With GW (G0W0 from HSE06), we obtain for Na₂Se₅ in C2/m (applied [001]–[010] shear of +2.25%) a computed lowest direct bandgap of 1.946 eV and a median optical excitation energy of 3.817 eV.
With HISS, we obtain for wurtzite zinc selenide in P6₃mc a computed lowest direct bandgap of 2.913 eV and a reciprocal of the direction-averaged inverse hole effective mass of 0.366 m_0. When ZnSe (P63mc) is measured, the band gap is 2.8 eV (wurtzite, 300 K, direct). When ZnSe (F-43m) is measured, the hole mass is 0.6 m_e (density-of-states).
With MS0, we obtain for CdHgZn₄S₆ in P3m1 a computed lowest direct bandgap of 1.165 eV.
Calculations on Ag2HgGeS4 in I-42m with SCAN yield a computed lowest direct bandgap of 0.412 eV.
Calculations on gamma-selenium dioxide ((001) plane strained biaxially by -2%) with r2SCAN+D3(BJ) yield a computed lowest direct bandgap of 4.338 eV.
With DD-r2SCANH, we obtain for MgIn₂Se₂Te₂ in C2 ((001) plane strained biaxially by -2.4%) a computed lowest direct bandgap of 2.191 eV.
Calculations on CHN₅O₃ in Cc with r²SCAN yield a computed lowest direct bandgap of 3.607 eV.
Calculations on Be₃HgS₄ in P-43m with HSE06 yield a computed lowest direct bandgap of 3.436 eV and a reciprocal of the direction-averaged inverse hole effective mass of 0.518 m_0.
Calculations on La₃Y₂LuO₉ in P3m1 ((10-10) plane strained biaxially by -2.25%) with r²SCAN yield a computed lowest direct bandgap of 3.817 eV.
Calculations on YSc₆InN₈ in C2/m ((001)-plane biaxial strain: +3%, cell clamped out of plane) with r2SCAN+rVV10 yield a computed lowest direct bandgap of 0.807 eV.
With r²SCAN, we obtain for bismuth oxyfluoride in R-3m (under an applied pressure of 6 GPa) a computed lowest direct bandgap of 3.642 eV. Measurements on BiOF (P4/nmm) at ambient pressure find a band gap of 3.64 eV (optical gap).
Calculations on TlAuSe in Cmcm (fixed KAuSe cell) with HSE06 yield a computed lowest direct bandgap of 0.906 eV.
Calculations on MgCu₂GeSe₄ in I-4 with HSE06 yield a computed lowest direct bandgap of 1.283 eV.
Calculations on Be₂BO₃H in R-3c ((0001) plane strained biaxially by +1.5%) with HSEsol yield a computed lowest direct bandgap of 7.492 eV.
With r²SCAN, we obtain for MgAu₂SiTe₄ in I-42m a computed lowest direct bandgap of 0.247 eV.
Calculations on MgSnSb₂O₈ in C2/m with LDA yield a computed lowest direct bandgap of 0.780 eV.
With HSE06, we obtain for RuGa₂ in Fddd (fixed FeGa₂ cell) a computed lowest direct bandgap of 1.713 eV.
Calculations on C5H12O4 in I-4 (at 6 GPa) with DSH yield a computed lowest direct bandgap of 9.483 eV.
With PBE0, we obtain for tin niobate in C2/c ((001) plane strained biaxially by +4.5%) a computed lowest direct bandgap of 3.560 eV.
Calculations on InAl3PAs3 in Pmm2 (-1.6% uniaxial strain along [001]) with PBEsol+D3 yield a computed lowest direct bandgap of 1.209 eV.
Calculations on C₂H₄S₂ in Pna2₁ with HSE06+D3 yield a computed lowest direct bandgap of 3.297 eV.
Calculations on Pb5S2SeTe2 in I4mm (at 1.5 GPa) with PBEsol yield a computed lowest direct bandgap of 0.267 eV.
Calculations on HgSb₂SeSCl₂ in Cm ((100)-plane biaxial strain: +2%, cell clamped out of plane) with HSE06 yield a computed lowest direct bandgap of 2.005 eV.
Calculations on Hf₂ZrTiO₈ in C2/m with HSE06 yield a computed lowest direct bandgap of 4.183 eV and a reciprocal of the direction-averaged inverse hole effective mass of 2.059 m_0.
With HSE06, we obtain for KRb₅Ag₂Br₄ in C2/m (under uniaxial strain of -0.75% in the [100] direction) a computed lowest direct bandgap of 2.299 eV, a strain energy of 0.082 meV per atom and an axial stress under uniaxial loading (tensile positive) of -0.081 GPa.
Calculations on La₄GeZrO₁₀ in Amm2 (fixed La₄HfZrO₁₀ cell) with vdW-DF-cx yield a computed lowest direct bandgap of 3.062 eV.
Calculations on Mg₂SnS₄ in Fd-3m with SCAN0 yield a computed lowest direct bandgap of 2.438 eV. In experiments on Mg2SnS4 (orthorhombic, Pnma), the band gap is 2.05 eV (approximate).
Calculations on C₁₂H₁₂N₂Te₂ in P-1 (under an applied pressure of 6 GPa) with rVV10 yield a computed lowest direct bandgap of 0.927 eV.
Calculations on CaMg₅As₄ in P-3m1 ((0001)-plane biaxial strain: +2%, cell clamped out of plane) with HSEsol yield a computed lowest direct bandgap of 1.596 eV.
With GW (G0W0 from PBEsol), we obtain for C₂H₈ClNOSi in P-1 a computed lowest direct bandgap of 7.945 eV.
Calculations on Ca₂MgSi₂Se₇ in P-42₁m with HSE06 yield a computed lowest direct bandgap of 3.324 eV and a median optical excitation energy of 6.763 eV.
Calculations on Na₂ScPSe₂S₂ in P2/m with CAM-B3LYP yield a computed lowest direct bandgap of 4.444 eV.